crystal & symmetry & case & functional & remark & result & experimental value \\
\hline
RbLiNb2O6 & R3 & - & DFT (PBE) & doubtful & conduction-band effective mass 2.20 m_0 & - \\
FePt2 & I4/mmm, No. 139 & - & DFT (PBEsol) & - & average DOS within approximately ±0.2 eV of the Fermi level 0.722 states/eV per atom; Fermi-surface average of vF 5.135 10⁵ m/s; electron spin polarization in an energy window around EF -28.66 %; maximum site-projected spin moment 3.011 Bohr magnetons & - \\
LuCoGa5 & P4/mmm, No. 123 & - & DFT (PBEsol) & - & computed electronic band gap 0.0 eV & band gap = 0 eV (a metal, no gap) \\
rutile stannic oxide & P4_2/mnm, No. 136 & at 8 GPa & PBEsol+D3(BJ) & - & hole conductivity effective mass (directional harmonic mean) 1.357 m_0 & - \\
indium orthoborate & Pmmn, No. 59 & - & DFT (PBE) & without LO-TO splitting & top zone-centre optical mode 1499 cm^-1 & - \\
Sn5Te4 & I4/mmm & - & DFT (PBEsol) & doubtful: it relaxed to a cell whose proportions differ from the given one's by over 8% & frequency of the lowest Γ-point optical mode (negative values denote imaginary frequencies) -27.33 cm^-1 & - \\
CoPt & P6_3/mmc, No. 194 & no spin & TPSS & - & average DOS within approximately ±0.4 eV of the Fermi level 2.207 states/eV per atom & - \\
tantala & Cmmm, No. 65 & +1.6% biaxial strain in the (001) plane & DFT (PBEsol) & - & hole conductivity effective mass (directional harmonic mean) 2.053 m_0 & - \\
SrNi3V4O12 & P-1 & - & PBE+U & - & mean atomic volume 10 A^3/atom & - \\
LiCuCl2 & R-3m, No. 166 & at 6 GPa & PW91 & - & conduction-band effective mass 0.40 m_0 & - \\
rhombohedral Al4C3 & R-3m & +1.5% biaxial strain in the (0001) plane & DFT (PBEsol) & without LO-TO splitting & top zone-centre optical mode 860 cm^-1 & Al4C3 (R-3m): highest zone-centre phonon = 864 cm⁻¹ (the highest of six Raman-active modes, at room temperature, by Raman spectroscopy, on a powder) \\
GaB3N2As2 & P3m1, No. 156 & - & DFT (PBE) & - & computed electronic band gap 0.0 eV & - \\
ordered Zr0.25Ti0.75O2 & P2/m, No. 10 & - & r2SCAN meta-GGA & - & mean atomic volume 11 A^3/atom & - \\
CoNiIn & P3m1, No. 156 & +2% biaxial strain in the (0001) plane & DFT (PBEsol) & - & relative change in the (0001) interplanar spacing -1.149 % & - \\
NiCu4 & R-3m & +2.4% uniaxial strain along [0001] & WC & - & computed electronic band gap 0.0 eV & unstrained Cu0.8Ni0.2 (alloy): band gap = 0 eV (metallic, no gap) \\
MoSeTe & P-6m2, No. 187 & +2% biaxial strain in the (0001) plane & rev-vdW-DF2 & - & relative change in the (0001) interplanar spacing -1.050 % & - \\
LaAg2 & Imma, No. 74 & - & DFT (PBE) & - & average DOS within approximately ±0.2 eV of the Fermi level 0.805 states/eV per atom & - \\
ordered Ta0.5Nb0.5WSe4 & Pmm2, No. 25 & - & GFN1-xTB (tight binding) & - & average DOS within approximately ±0.4 eV of the Fermi level 0.470 states/eV per atom; Hill shear modulus 25.20 GPa; E_VRH 65.57 GPa; ν_VRH 0.301 & - \\
BaZnSe2 & P3m1, No. 156 & - & DFT (PBE) & - & cell length a 4.491 Å; c-axis lattice parameter 7.935 Å; calculated density 4.322 g/cm3; ⟨dNN⟩ 2.653 Å; shortest bond length from Ba to its first coordination sphere 3.022 Å; maximum distance from Ba to its first-shell neighbors 3.231 Å & - \\
rock-salt CdTe & Fm-3m & -1.5% uniaxial strain along [110] & PET-OMat-S (machine-learned potential) & - & strain energy 0.973 meV/atom; axial stress under uniaxial loading (tensile positive) -0.716 GPa & - \\
Ca2YTaF12 & C222, No. 21 & - & PET-MAD-S 1.6 (machine-learned potential) & - & mean atomic volume 13 A^3/atom & - \\
Rb2Co4Zn2O7 & P4_2/mnm, No. 136 & - & PBE+U & - & maximum site-projected spin moment 2.640 Bohr magnetons & - \\
LiLaSb2O7 & I-4m2, No. 119 & - & SCAN & doubtful & hole conductivity effective mass (directional harmonic mean) 4.991 m_0 & - \\
Cd3B2Sn3C2 & P-6m2, No. 187 & - & DFT (PBE) & - & average DOS within approximately ±0.2 eV of the Fermi level 0.248 states/eV per atom & - \\
MoTaS2Se2 & P-6m2, No. 187 & - & PBE+D3(BJ) & - & mean atomic volume 19 A^3/atom & - \\
cobalt aluminum oxide spinel & - & - & HSE06 hybrid DFT & - & computed minimum direct band gap 5.161 eV; maximum site-projected spin moment 2.493 Bohr magnetons & ordered moment = 1.9 μB (spinel, for Co, 3 K, neutron powder diffraction); CoAl2O4 (Fd-3m): band gap = 3.9 eV (powder, nanostructure, diffuse reflectance) \\
Li2VSe2 & P-4m2, No. 115 & +2.25% shear strain between [001] and [100] & DFT (PBEsol) & - & total magnetic moment per atom 0.6 μB per atom & - \\
AuIn4 & C2/m, No. 12 & -0.8% uniaxial strain along [010] & DFT (PBEsol) & - & mean atomic volume 24 A^3/atom & - \\
cubic spinel zinc gallate & - & - & HSE06@PBE & - & computed electronic band gap 4.0 eV & - \\
NiPt & R-3m, No. 166 & - & DFT (PBE) & - & total magnetic moment per atom 0.5 μB per atom & Ni0.5Pt0.5 (alloy, Fm-3m): saturation moment per atom = 0.22 μB (average moment per atom) \\
ordered Hf0.5Zr0.5O2 & I-4m2, No. 119 & - & HSE06+D3(BJ)-ATM & - & computed minimum direct band gap 5.942 eV & - \\
t-hafnia & - & -2.4% uniaxial strain along [001] & DFT (PBEsol) & - & mean atomic volume 11 A^3/atom & unstrained HfO2 (P21/c): volume = 11.53 Å³/atom (diffraction) \\